{"compound": "PbSnO3", "space_group": "R-3", "method": "GGA-PBEsol", "volume per atom [A^3/atom]": 16.7, "measured": "PbSnO3 (Fd-3m): volume 15.39 Å³/atom (diffraction)"}
{"compound": "rhombohedral Rb2InSbI6", "space_group": "R3", "system": "at 1 GPa", "method": "MACE-MPA-0+D3(BJ) (machine-learned potential)", "remark": "doubtful", "volume per atom [A^3/atom]": 42.0}
{"compound": "orthorhombic TiGeO4", "space_group": "Cmmm", "system": "at 5 GPa", "method": "PET-OMat-S (machine-learned potential)", "volume per atom [A^3/atom]": 10.0}
{"compound": "tetragonal gold boride AuB", "space_group": "P4/nmm", "method": "r²SCAN", "volume per atom [A^3/atom]": 12.4}
{"compound": "Li2ThBr6", "space_group": "P-31m", "method": "rVV10", "volume per atom [A^3/atom]": 29.3}
{"compound": "orthorhombic Ru-Rh-Au compound Ru3RhAu4", "space_group": "C222", "method": "PET-OMat-S (machine-learned potential)", "volume per atom [A^3/atom]": 15.7}
{"compound": "tetragonal LaV2Si2C", "space_group": "P4/mmm", "method": "rVV10", "volume per atom [A^3/atom]": 15.8}
{"compound": "cubic Zr-Os-Ir-Al compound ZrOsIrAl", "space_group": "F-43m", "method": "vdW-DF", "volume per atom [A^3/atom]": 16.4}
{"compound": "orthorhombic Sc-Rh-Ni-In compound ScRhNiIn", "space_group": "Imm2", "method": "SG4", "volume per atom [A^3/atom]": 15.6}
{"compound": "tetragonal titanium nickel copper silicide TiNiCuSi2", "space_group": "I-4m2", "method": "AM05", "volume per atom [A^3/atom]": 12.9}
{"compound": "trigonal TiSi2C3", "space_group": "P3m1", "method": "GGA-PBEsol", "volume per atom [A^3/atom]": 11.2}
{"compound": "tetragonal InGaSbAs", "space_group": "P4/nmm", "method": "r²SCAN", "volume per atom [A^3/atom]": 23.9}
{"compound": "hexagonal niobium tantalum ruthenium carbide NbTaRuC", "space_group": "P-6m2", "method": "optB88-vdW", "volume per atom [A^3/atom]": 14.0}
{"compound": "rhombohedral tantalum tungsten nitride TaW2N3", "space_group": "R32", "method": "GGA-PBEsol", "volume per atom [A^3/atom]": 10.2}
{"compound": "chalcopyrite BeCN2", "method": "r²SCAN", "volume per atom [A^3/atom]": 6.1}
{"compound": "trigonal zinc sulfide", "space_group": "P3m1", "system": "-1% biaxial strain in the (10-10) plane", "method": "r2SCAN+D3(BJ)-ATM", "volume per atom [A^3/atom]": 19.1, "measured": "unstrained ZnS (P63mc): volume 19.81 Å³/atom (diffraction)"}
{"compound": "orthorhombic CaEu2La3Zn3In3", "space_group": "Imm2", "method": "r²SCAN", "volume per atom [A^3/atom]": 28.6}
{"compound": "tetragonal SrTaNO2", "space_group": "P4mm", "method": "GGA-PBEsol", "volume per atom [A^3/atom]": 13.3}
{"compound": "rhombohedral calcium lanthanum zirconium oxide CaLa2ZrO6", "space_group": "R-3", "method": "MACE-MPA-0 (machine-learned potential)", "volume per atom [A^3/atom]": 15.4}
{"compound": "trigonal Hf2PtSSe5", "space_group": "P3m1", "method": "r2SCAN+rVV10", "volume per atom [A^3/atom]": 23.7}
{"compound": "trigonal InAl3P3Sb", "space_group": "P3m1", "method": "DFT-LDA", "volume per atom [A^3/atom]": 23.1}
{"compound": "cubic Hf-Ta-Nb-Cu compound HfTaNbCu", "space_group": "F-43m", "method": "GGA-PBEsol", "volume per atom [A^3/atom]": 16.9}
{"compound": "monoclinic Sr2ZnO2Br2", "space_group": "C2/m", "system": "+1% biaxial strain in the (100) plane", "method": "MACE-MPA-0 (machine-learned potential)", "volume per atom [A^3/atom]": 22.7}
{"compound": "rhombohedral sodium lithium rhodium chloride Na2LiRhCl6", "space_group": "R3", "system": "+1.6% uniaxial strain along [0001]", "method": "r²SCAN", "volume per atom [A^3/atom]": 23.9}
{"compound": "tetragonal scandium indium nitride ScIn4N5", "space_group": "I-4m2", "method": "MS-PBEl", "volume per atom [A^3/atom]": 15.7}
{"compound": "wurtzite beryllium sulfide", "system": "at 4.5 GPa", "method": "PET-OMat-S (machine-learned potential)", "volume per atom [A^3/atom]": 13.9}
{"compound": "orthorhombic strontium gold phosphide SrAuP", "space_group": "Cmc21", "method": "PET-OMat-S (machine-learned potential)", "volume per atom [A^3/atom]": 25.4}
{"compound": "wurtzite boron phosphide", "method": "DFT-LDA", "volume per atom [A^3/atom]": 11.4, "measured": "BP (F-43m): volume 11.77 Å³/atom (diffraction)"}
{"compound": "monoclinic lutetium aluminum chloride LuAlCl6", "space_group": "C2", "method": "vdW-DF-cx", "volume per atom [A^3/atom]": 25.5}
{"compound": "cubic calcium indate", "space_group": "Fd-3m", "method": "PET-MAD-S 1.6 (machine-learned potential)", "volume per atom [A^3/atom]": 14.2}
{"compound": "cubic Mg-Ag-In compound MgAg2In", "space_group": "Fm-3m", "method": "AM05", "volume per atom [A^3/atom]": 18.5}
{"compound": "tetragonal oxygen difluoride", "space_group": "I41/amd", "system": "at 0.5 GPa", "method": "rVV10", "volume per atom [A^3/atom]": 14.8}